{"formula": "tetragonal GaNiPt2", "sg": "No. 123", "xc": "DFT-r2SCAN", "largest atomic magnetic moment [Bohr magnetons]": 0.72, "μ0M [T]": 0.19, "absolute DOS spin polarization at EF [%]": 52, "magnetic energy difference ΔE = E_other − EFM (lowest-energy other order) [meV per magnetic atom]": 10}
{"formula": "monoclinic CsKSH2Se", "sg": "No. 4", "xc": "r2SCAN+rVV10", "crystallographic density Dx [g/cm³]": 2.88, "E_coh [eV atom⁻¹]": 2.90}
{"formula": "rhombohedral AcTlTe2", "sg": "No. 166", "xc": "r2SCAN+rVV10", "crystallographic density Dx [g/cm³]": 7.15, "decomposition energy (negative if stable) [meV per atom]": 19, "E_coh [eV atom⁻¹]": 4.11}
{"formula": "(001) orthorhombic GaTcGe surface", "sg": "No. 63", "xc": "DFT-r2SCAN", "r2SCAN molecular adsorption energy of H2 [eV]": -0.88}
{"formula": "hexagonal Be2Pd3Ac", "sg": "No. 191", "xc": "DFT-r2SCAN", "G [GPa]": 57, "elastic modulus (E) [GPa]": 148}
{"formula": "hexagonal actinium iodide", "sg": "No. 176", "xc": "DFT-r2SCAN", "volume [Å³/atom]": 43}
{"formula": "monoclinic Cd24Mg5SiSe30", "sg": "No. 5", "xc": "HSEsol", "volume [Å³/atom]": 28}
{"formula": "cubic aluminum vanadate", "sg": "No. 220", "case": "temperature: 1000, phases: crystal", "xc": "DFT-r2SCAN", "AIMD crystal volume at 1000 K [Å³/atom]": 17.33}
{"formula": "CaLu2O4", "sg": "P4122", "xc": "DFT-HSE06", "calculated direct band gap [eV]": 5.56}
{"formula": "tetragonal CdCaO2", "sg": "No. 141", "xc": "DFT-r2SCAN", "volume [Å³/atom]": 13}
{"formula": "tetragonal Rh2TmGe2", "sg": "No. 139", "xc": "DFT-r2SCAN", "crystallographic density Dx [g/cm³]": 10.12, "decomposition energy (negative if stable) [meV per atom]": 10, "total density of states (TDOS) at EF [per eV per atom]": 0.46}
{"formula": "triclinic lanthanum disilicate", "sg": "No. 2", "xc": "DFT-r2SCAN", "volume [Å³/atom]": 14, "lab value": "La2Si2O7 (P41): volume 13.14 Å³/atom (diffraction)"}
{"formula": "LiTa2N3", "sg": "C2/m", "xc": "DFT-r2SCAN", "G [GPa]": 163, "elastic modulus (E) [GPa]": 405}
{"formula": "Nb4C3Bi2", "sg": "P-3m1", "xc": "DFT-r2SCAN", "calculated band gap Eg [eV]": 0.0}
{"formula": "(110) tetragonal Mg4SrLi4 surface", "sg": "No. 139", "xc": "RPBE", "RPBE adsorption energy of N [eV]": -0.94}
{"formula": "monoclinic Ge2Si5H2", "sg": "No. 8", "xc": "r2SCAN+D4", "magnetic moment [μB/atom]": 0.0}
{"formula": "monoclinic Sn5B2O13", "sg": "No. 3", "xc": "DFT-r2SCAN", "E_form [eV atom⁻¹]": -2.0}
{"formula": "(0001) rhombohedral RhAl3O6 surface", "sg": "No. 146", "xc": "DFT-r2SCAN", "surface formation energy [J m-2]": 1.8}
{"formula": "tetragonal Al2GaZr", "sg": "No. 139", "xc": "DFT-r2SCAN", "volume [Å³/atom]": 17}
{"formula": "chalcopyrite cadmium silicon arsenide", "case": "H interstitial (H_i)", "xc": "r2SCAN+rVV10, against HSE06's band edges", "EC − ED [eV]": 0.69, "acceptor energy level EA measured from the top of the valence band [eV]": 0.82, "ionisation energy of the defect's deepest level with respect to the closer band edge [eV]": 0.69, "formation energy of interstitial H⁺ with the Fermi level at the valence band maximum [eV]": 0.99}
{"formula": "orthorhombic TiCa4N4", "sg": "No. 63", "xc": "DFT-r2SCAN", "volume [Å³/atom]": 16, "lab value": "TiCa4N4 (P-1): volume 15.77 Å³/atom (diffraction)"}
{"formula": "orthorhombic BiLa3Cs2Te4", "sg": "No. 71", "xc": "r2SCAN+rVV10", "magnetic moment [μB/atom]": 0.0}
{"formula": "orthorhombic GaInAs2", "sg": "No. 31", "xc": "r2SCAN+rVV10", "bulk elastic modulus [GPa]": 66}
{"formula": "(110) cubic GaNaCs2F6 surface", "sg": "No. 225", "xc": "DFT-r2SCAN", "surface formation energy [J m-2]": 0.4}